Compound & Symmetry & Case & Theory & Result & lab value \\
\hline
Hf-Nb-Fe-Sn compound HfNb$_2$Fe$_6$Sn$_3$ & Immm & - & r2SCAN meta-GGA & density 9.65 g/cm³; energy above competing phases 78 meV/atom; cohesive energy 4.80 eV/atom; states at Fermi level 0.51 per eV per atom & - \\
Au-Sn compound AuSn$_2$ & Cmce & no spin & r2SCAN meta-GGA & volume 24.6 Å³ per atom & AuSn2 (Pbca): volume 23.88 Å³/atom (diffraction) \\
La$_2$YCuO$_5$ (lanthanum yttrium copper oxide) & R3m & - & r2SCAN meta-GGA & calculated least direct gap 3.08 eV & - \\
FLiMnMoO$_4$ & Cc & - & r2SCAN meta-GGA & density 3.66 g/cm³; cohesive energy 5.20 eV/atom & - \\